DFT results

When Sc2PtCu2 in I4/mmm, No. 139 is calculated with PET-OMat-S (machine-learned potential), the average volume per atom is 16 Å³ per atom. We ran r²SCAN on Ag3P11 in Cm, No. 8 (-2% (100) biaxial strain) and found that its average volume per atom is 20 Å³ per atom. In the lab, unstrained Ag3P11 (Cm) shows a volume of 20.31 Å³/atom (diffraction). We ran GGA-PBEsol on LaSn in Cmcm, No. 63 and found that its average volume per atom is 31 Å³ per atom. We ran LAK on TaV2Ge2 in P4/mbm, No. 127 and found that its average volume per atom is 15 Å³ per atom. We ran GGA-PBEsol on La3TaSe7 in Cmcm, No. 63 and found that its average volume per atom is 26 Å³ per atom. When Y3SiN in Cmcm, No. 63 is calculated with GGA-PBEsol, the average volume per atom is 20 Å³ per atom. We ran HSE06+D3 on YLuCl2Br4 in C2, No. 5 (-0.75% (001) biaxial strain) and found that its average volume per atom is 35 Å³ per atom. When WTa4 in C2/m, No. 12 is calculated with r²SCAN, the average volume per atom is 18 Å³ per atom. We ran PET-MAD-S 1.6 (machine-learned potential) on thiospinel NiCo2S4 (-1% (001) biaxial strain) and found that its average volume per atom is 14 Å³ per atom. We ran DFT-LDA on CoNi2CuSn4 in P3m1 and found that its average volume per atom is 16 Å³ per atom. We ran PET-OMat-S (machine-learned potential) on Mg2HgZnTe4 in R3m, No. 160 and found that its average volume per atom is 34 Å³ per atom. We ran optB88-vdW on CaLaNi2Si4 in Amm2 and found that its average volume per atom is 18 Å³ per atom. When Ba5SrTi4O14 in Amm2, No. 38 (+0.5% uniaxial deformation along [001]) is calculated with r²SCAN, the average volume per atom is 14 Å³ per atom. We ran PBEsol+D3(BJ) on Ca2CdO3 in P-3m1, No. 164 and found that its average volume per atom is 13 Å³ per atom. We ran rVV10 on C6H10O3 in P32, No. 145 (8 GPa) and found that its average volume per atom is 7 Å³ per atom. Experiment gives C6H10O3 (P32) at ambient pressure a volume of 8.81 Å³/atom (180 K, diffraction). We ran r²SCAN on TaSi5CGe5 in P3m1, No. 156 and found that its average volume per atom is 20 Å³ per atom.